First-principles data

Cl6 K3 N1 (space group C2/m, monoclinic) by HSE06 hybrid DFT -> calculated least direct gap 3.87 eV
Cd2 Cu1 In1 Se4 (space group I-42m, tetragonal) by HSE06 hybrid DFT -> calculated least direct gap 1.04 eV; vs measured: Cd2 Cu1 In1 Se4 (alloy, F-43m): band gap 1.05 eV
Cs2 Ni1 Se6 (space group C2/m, monoclinic) by HSE06 hybrid DFT -> calculated least direct gap 1.40 eV
diuranium pentoxide (space group Pbam, orthorhombic) by r²SCAN+rVV10 -> calculated least direct gap 1.06 eV
Cl1 Ge2 H3 I2 (space group P1, triclinic) by HSE06 hybrid DFT -> calculated least direct gap 3.26 eV
Be1 La2 O4 (space group P2_1/m, monoclinic) by HSE06 hybrid DFT -> calculated least direct gap 5.63 eV
silver bismuth tetraiodide (space group P2/m, monoclinic) by HSE06+D3 -> calculated least direct gap 2.15 eV, calculated band gap with spin-orbit coupling 1.28 eV, density 6.45 g/cm³, energy above competing phases 8 meV/atom; vs measured: AgBiI4 (alloy, Fd-3m): smallest direct gap 1.8 eV (film, UV-vis absorption); AgBiI4 (rudorffite, hexagonal setting, R-3m): band gap 1.72 eV (powder, UV-vis diffuse reflectance)
Al1 In1 S3 (space group R3c, rhombohedral) by HSE06 hybrid DFT -> calculated least direct gap 2.69 eV